[r2SCAN+D3(BJ)] (11-20) BiLuO₂ surface (R-3m, No. 166), 6.8 Å thick: calculated smallest direct gap = 0.335 eV
[HSE12s] Nb3SiN (Cmcm), neutral N vacancy, 30-atom cell: density of states within about 0.4 eV of the Fermi level = 0.364 states/eV per atom
[mTASK] ε-InSe (P-6m2), Zn substituting for Se (site 1 of 2), 1 in 16: calculated widest gap near the Fermi level = 0.428 eV, calculated gap between filled and empty levels = 0.000 eV [experiment: undoped InSe (P-6m2): band gap 1.31 eV (4 K, near-band-edge photoluminescence peak)]
[hybrid DFT (HSE06)] Sr3AuSn3 (P-1), neutral Sr vacancy (7-fold site), 28-atom cell: density of states within about 0.4 eV of the Fermi level = 0.321 states/eV per atom
[DFT (PBEsol)] BaSrZn₂SiSn (P3m1, No. 156): volume = 26.7 Å³/atom
[PET-OMat-S (machine-learned potential)] ordered WSe₀.₅Te₁.₅ (P-6m2, No. 187), neutral antisite Se on the W sublattice (site 3 of 3), 48-atom simulation cell, with respect to the elemental phases (remark: doubtful: it includes the strain energy of another functional's geometry): formation energy = 2.38 eV
[DFT (PBEsol)] (110) TiZr₂Hf₂N₅ surface (I4mm, No. 107), 4.5 Å thick: work function = 2.78 eV
[DFT (r2SCAN)] Ag₂Cs₃Cl₃Br₂ (I4/mmm, No. 139): formation energy = -1.55 eV/atom
[DFT (PBEsol)] CuY₃GeS₇ (P6₃, No. 173), P dopant on a S site (site 3 of 3), 1 of 14 replaced: calculated widest gap near the Fermi level = 1.289 eV, calculated gap between filled and empty levels = 0.000 eV [experiment: undoped CuY3GeS7 (hexagonal, P63): band gap 2.12 eV (approximate)]
[PET-MAD-S 1.6 (machine-learned potential)] Ca4Zn2Al (R-3m): elastic constant C44 = 21.65 GPa, Poisson's ratio (Hill average) = 0.214, longitudinal speed of sound in a polycrystal = 4.600 km/s, transverse speed of sound in a polycrystal = 2.775 km/s, elastic Debye temperature = 300.0 K
[hybrid DFT (HSE06)] Fe₆Ta₂B (Fm-3m, No. 225), neutral B vacancy, supercell size: 36 atoms (remark: doubtful): net spin moment of the cell = 39.03 μB
[AM05] Ni₅Ru₂Ge₂Si₂ (P3m1, No. 156), neutral Ni vacancy (next to 3 Ge, 5 Ni, 3 Ru and 3 Si), 33-atom simulation cell, with respect to the elemental phases (remark: doubtful: it includes the strain energy of another functional's geometry): formation energy = 1.45 eV
[DFT (r2SCAN)] (101) BiCu₃Ba₂O₆ surface (P4/mmm, No. 123), 11.0 Å thick: mean distance to the nearest neighbour = 2.044 Å, distance between the film's outermost nuclei = 9.684 Å, shortest distance between two atoms = 1.765 Å
[r2SCAN+D3(BJ)] CaI₂ (R-3m, No. 166), neutral I vacancy, supercell size: 36 atoms: net spin moment of the cell = 1 μB, largest spin moment on one atom = 0.085 μB
[PBEsol+DMFT] D022 Al₃Nb, Be dopant on an Al site (site 1 of 2), 6.67% Be-doped: largest lasting moment of a d shell in the paramagnet = 0.115 μB, largest instantaneous moment of a d shell = 1.712 μB
[DFT (r2SCAN)] TaRuFeAl (F-43m), (110) surface, 4.2 Å film: mean distance to the nearest neighbour = 2.503 Å, distance between the film's outermost nuclei = 2.338 Å, shortest distance between two atoms = 2.470 Å